{"compound": "GaBN2", "space_group": "P-4m2, tetragonal", "method": "DFT-LDA", "volume [Å^3/atom]": 8}
{"compound": "beta-CuCl", "method": "DFT (PBE)", "volume [Å^3/atom]": 20, "experiment": "volume 21.25 Å³/atom (diffraction)"}